[v2-sregTM] ScZr5N6 [C2/m]: density of states within about 0.4 eV of the Fermi level = 0.289 states/eV per atom
[DFT-HSE06] Rb4HfTe4 [I-42m]: formation energy = -1.2 eV/atom
[DFT-r2SCAN] In2GaP2As [P-3m1]: formation energy = -0.1 eV/atom
[r2SCAN-L] Ta4NbVN6 [P-6], neutral Ta vacancy (site 2 of 3), simulation box of 36 atoms: density of states within about 0.4 eV of the Fermi level = 0.246 states/eV per atom
[DFT-r2SCAN] VFe6Ir [P4/mmm], neutral Ir antisite on the Fe site (site 2 of 3), 32-atom supercell, elemental reference states (remark: doubtful): formation energy = -0.6 eV
[DFT-HSE06] Sc2Pt2Ga, (100) surface slab, film thickness ~8 Å, plane indexed on the ordered lattice, Sn replacing the outermost Ga atoms: calculated band gap = 0.0 eV
[PBEsol+DMFT] Mn4Al3Ga9 [P2/m]: calculated band gap = 0.0 eV
[DFT-r2SCAN] ZnBi2O6 [P-31m] (remark: doubtful: the gap is so narrow that the bands may be crossed or inverted): calculated smallest direct gap = 0.214 eV; vs experimental value: ZnBi2O6 (P42/mnm): band gap 1.8 eV (approximate, n-type conducting)
[DFT-r2SCAN] TiNb2Mo3 [Amm2], (110) surface, 7.8 Å film: density of states within about 0.2 eV of the Fermi level = 1.136 states/eV per atom
[HSEsol] UTcC2 [Pnma], (001) surface, 16.4 Å film: density of states within about 0.2 eV of the Fermi level = 0.642 states/eV per atom
[DFT (LDA)] Pd3Cu13 [Amm2]: density of states within about 0.4 eV of the Fermi level = 0.301 states/eV per atom
[DFT (LDA)] Pd5InSe [P4/mmm], substitutional Te impurity at the Se site, sublattice concentration 1/4 (remark: doubtful: it includes the strain energy of another functional's geometry): substitution energy = -0.1 eV
[vdW-DF3-opt1] InAlPSb [P3m1], neutral Sb antisite on the In site, 36-atom supercell, elemental reference states (remark: doubtful: it includes the strain energy of another functional's geometry): formation energy = 1.2 eV
[MS1] LaZnAl [C2/m], (1 1 0) surface, 15.8 Å thick layer: density of states within about 0.2 eV of the Fermi level = 0.560 states/eV per atom
[DFT-HSE06] YAlO3 [Pmc21]: lattice constant a = 3.452 Å, lattice constant b = 5.703 Å, lattice constant c = 5.543 Å, density = 4.987 g/cm³, mean distance to the nearest neighbour = 1.910 Å, shortest distance between two atoms = 1.785 Å; vs experimental value: YAlO3 (Pnma): density 5.37 g/cm³ (298 K, Ce-activated)
[DFT-r2SCAN] MnP-type PtSi: volume = 15 Å³/atom; vs experimental value: volume 14.79 Å³/atom (diffraction)